Computed values

| Crystal | Symmetry | System | Method | Computed bandgap [eV] | experiment |
|---|---|---|---|---|---|
| Mg2SeTe | I-42d | +1.5% biaxial strain in the (100) plane, other dimensions held | HLE17 | 3.13 | - |
| Ru$_{3}$Nb | No. 194 | using the VRu$_{3}$ cell parameters | HSEsol+SOC | 0.00 | unstrained Ru3Nb (phase not stated): band gap 0 eV (a metal, no gap) |
| aluminum diboride | No. 191 | -0.5% uniaxial strain parallel to [0001] | DFT-HSE06 | 0.00 | - |
| SrNa$_{2}$GeCl$_{6}$ | No. 146 | - | GW (G0W0@HSE06) | 6.52 | - |
| KNO3 | R32 | - | DSH | 9.34 | - |
| zinc-blende cadmium sulphide | - | - | r²SCAN0 | 3.03 | band gap 2.4 eV (sphalerite) |
| Ge$_{2}$S$_{3}$ | No. 148 | - | DFT (LDA) | 0.21 | - |
| Sr3CaBr8 | I4/mmm | - | evGW0@PBEsol | 6.01 | - |
| alpha-V2O5 | Pmmn | +3% biaxial strain in the (100) plane, other dimensions held | MS1 | 2.21 | unstrained V2O5 (orthorhombic layered (Pmmn)): optical gap 2.3 eV (single crystal, 300 K, transmission EELS) |
| Sc$_{2}$GeN | No. 194 | - | DFT-HSE06 | 0.00 | - |
| Zr$_{2}$LaN$_{3}$ | No. 139 | - | DFT-PBEsol | 0.00 | - |
| InGaAl4N3P3 | Cm | - | PBE0 | 1.75 | - |